DFT results

compound & symmetry & system & method & average volume per atom [Å³ per atom] & lab value \\
\hline
ε-Co & P4$_1$32, no. 213 & -3.6% biaxial strain in the (001) plane & EAM (force field) & 11 & unstrained Co (Fm-3m): volume = 11.13 Å³/atom (291 K, diffraction) \\